[PBEsol] ordered Hf0.5Ti0.5N (space group P3m1), O substituting for N (site 4 of 6), x_O = 16.7%: lattice parameter a = 3.090 Å, c lattice constant = 15.11 Å, mean dopant-site bond length (CN = 6) = 2.245 Å, ΔV/V (per-atom volumes) = 0.297 %
[PBE+D3(BJ)] BeBr2 (space group C2/c), Ag substituting for Be, 1 out of 10: calculated largest eigenvalue gap in the neighborhood of the Fermi level = 4.054 eV, calculated occupied-unoccupied gap = 0.254 eV
[PBE] Ti2CuAl3 (space group Cm): ΔEf = -0.33 eV per atom
[HSE06@PBE] KAg2SbTe4 (space group I-42m) (remark: doubtful: the step to a band edge, which was taken from another method's bands, may not hold here): calculated smallest valence-to-conduction band gap at the same k-point = 0.955 eV
[PET-MAD-S 1.6 (machine-learned potential)] wurtzite-derived ZnSiN2 (010) surface, 6.3 Å thick: surface energy = 2.13 J m-2
[MACE-MPA-0+D3(BJ) (machine-learned potential)] BiSbSeTe2 (space group P21/m): bulk elastic modulus = 34 GPa
[r2SCAN+D3(BJ)] β-BaZn2As2 (101) surface (space group I4/mmm), 11.7 Å thick: valence band maximum below the vacuum level = 4.62 eV
[PBE+D3(BJ)] WSSe (space group R3m), two-dimensional structure, 1-layer slab: hole effective mass (harmonic mean over directions) = 0.472 m_e
[PBEsol+D3] ordered In0.5Ga0.5S (space group P-3m1), two-dimensional structure, 1-layer slab: hole effective mass (harmonic mean over directions) = 3.661 m_e
[SevenNet-l3i5 (machine-learned potential)] RuNiSi4 (101) surface (space group P4/mmm), 6.4 Å thick: surface energy = 1.19 J m-2
[rSCAN] Mg3Au (0001) surface (space group P63/mmc), 17.1 Å thick (remark: doubtful: it includes the strain energy of another functional's geometry): surface energy = 0.93 J m-2
[PBE] AuAgAl (11-20) surface (space group R3m), 7.4 Å thick (remark: doubtful: it includes the strain energy of another functional's geometry): surface energy = 0.84 J m-2
[r2SCAN+D3(BJ)] ordered BiSbSe0.5Te2.5 (space group Pm), two-dimensional structure, 1-layer slab (remark: doubtful): electron affinity = 4.41 eV
[PW91] In5AlN6 (10-10) surface (space group P31m), 10.4 Å thick: electron affinity = 4.73 eV
[PET-OMat-S (machine-learned potential)] InGaAlAs3 (space group P3m1): ΔEf = -0.32 eV per atom
[EAM (force field)] AgPdAl2 (space group Fm-3m), (110) surface, 8.9 Å film: surface energy = 1.08 J m-2
[PBE] Bi3SbTeSe5, two-dimensional structure (remark: doubtful: it includes the strain energy of another functional's geometry): ΔEf = -0.30 eV per atom
[SCAN] ordered K0.2Na0.8Cl (space group C2/m), Li substituting for Na (site 1 of 2), 1 out of 12: calculated largest eigenvalue gap in the neighborhood of the Fermi level = 5.843 eV, calculated occupied-unoccupied gap = 5.843 eV
[PBEsol] CoWP (001) surface (space group Pnma), 6.7 Å thick: electron work function = 4.34 eV
[SevenNet-l3i5 (machine-learned potential)] ordered In0.5Ga0.5AlO3 (space group R3): volume = 10.0 Å^3/atom
[PBEsol] IrPtSi2 (space group Pmc21), (010) surface, 6.0 Å film: electron work function = 3.87 eV
[rev-vdW-DF2] SnGeSb4Te8 (space group C2/m): volume = 31.8 Å^3/atom
[HSE06@PBE] GaAl2N3 (100) surface (space group Cmc21), 4.7 Å thick: calculated smallest valence-to-conduction band gap at the same k-point = 3.044 eV [measured: GaAl2N3 (alloy, P63mc): band gap 4.87 eV (film, optical transmittance and reflectance)]
[HSE06] ordered Hf0.5Ti0.5Br3Cl (space group P2) (remark: doubtful: it includes the strain energy of another functional's geometry): energy of mixing ΔE_mix (reference states: HfTiCl8 and HfTiBr8, both in space group P2) = 3.158 meV atom⁻¹
[r²SCAN] Mg4HfTiO8 (space group P2221), neutral O vacancy (site 2 of 4), 28-atom cell, from the pure elements: ΔEf = 6.94 eV
[SevenNet-0 (machine-learned potential)] cubic ZrC (001) surface, 11.7 Å thick: surface energy = 1.69 J m-2 [measured: ZrC (Fm-3m): mean surface energy 0.9 J/m²]
[PET-OMat-S (machine-learned potential)] RuCo3Ni2 (space group P3m1): lowest zone-centre optic mode frequency (negative when imaginary) = 77.19 1/cm
[PBEsol] Ti2GeO6 (space group C2): volume = 16.7 Å^3/atom
[PBE] Pt10AuAlP2 (space group Pmmm), neutral P monovacancy, simulation box of 28 atoms: density of states N(E) averaged over approximately EF ± 0.4 eV = 0.660 states/eV per atom
[PBE] ordered Cd0.5Hg0.25Zn0.25Se (space group P3m1), neutral Zn monovacancy, supercell size: 32 atoms, reference: pure elements: ΔEf = 2.92 eV
[HSE06] Sn4SO3, sheet (remark: doubtful): electron affinity = 3.15 eV
[PBE+D3(BJ)] W3MoSe6Te2 (space group P3m1), Cl substituting for Te (site 2 of 2), 1 in 8: lattice parameter a = 3.319 Å, c lattice constant = 26.10 Å, mean dopant-site bond length (CN = 3) = 2.501 Å, ΔV/V (per-atom volumes) = -0.672 %